rhombohedral Mg₄Pt₂Ag (space group #166); PET-MAD-S 1.6 (machine-learned potential) (remark: without LO-TO splitting); highest zone-center phonon frequency 300 cm-1
Ta₅Te₂, Nb at the Ta position (NbTa) (next to 13 Ta and 1 Te) in a sheet, 1 in 20; optB88-vdW (remark: doubtful: it includes the strain energy of another functional's geometry); substitution energy -0.03 eV
rutile MoO₂ (space group #136); DFT-r2SCAN; lattice constant a 4.638 Å; lattice constant c 3.195 Å; density 6.181 g/cm³; mean distance to the nearest neighbour 2.000 Å; mean distance from Mo to its 6 nearest neighbours 2.031 Å; vs expt.: a = 4.847, c = 2.814 Å (diffraction); MoO2 (monoclinic, P21/c): density 6.34 g/cm³
tetragonal MnCo₄Ge₆ (space group #121); DFT-PBEsol; lowest optical phonon at the zone centre (negative if imaginary) 89.04 cm⁻¹
tetragonal GdCrO₄ (110) (space group #141), 10.1 Å film; DFT-HSE06; ionization energy 6.40 eV
hexagonal LaIrSb (101̄0) (space group #189), 19.4 Å film; DFT-PBEsol; work function 2.81 eV
monoclinic Co₅NiAl₆ (space group #10); optB88-vdW; density of states within about 0.4 eV of the Fermi level 0.540 states/eV per atom
Bi2Se2Te (space group R3m); HSE06+D3; lattice constant a 4.210 Å; lattice constant c 30.03 Å; density 7.603 g/cm³; mean distance to the nearest neighbour 2.960 Å; mean spacing of the layers 10.01 Å; vs expt.: Bi2Se2Te (tetradymite structure, R-3m): density 7.94 g/cm³ (from X-ray cell)
tetragonal La₂Sb (001) (space group #129), 9.0 Å film; DFT-PBEsol; work function 2.22 eV
tetragonal SrRh₄Si₃ (space group #123), neutral Si-on-Rh antisite (SiRh), 32-atom cell; HSE12s; density of states within about 0.4 eV of the Fermi level 0.292 states/eV per atom
orthorhombic CaHOF (010) (space group #31), 11.1 Å film; rVV10; theoretical smallest direct gap 4.712 eV
monoclinic Co₂AsPS₂ (space group #6); PBEsol+DMFT; largest lasting moment of a d shell in the paramagnet 0.049 μB; largest instantaneous moment of a d shell 1.314 μB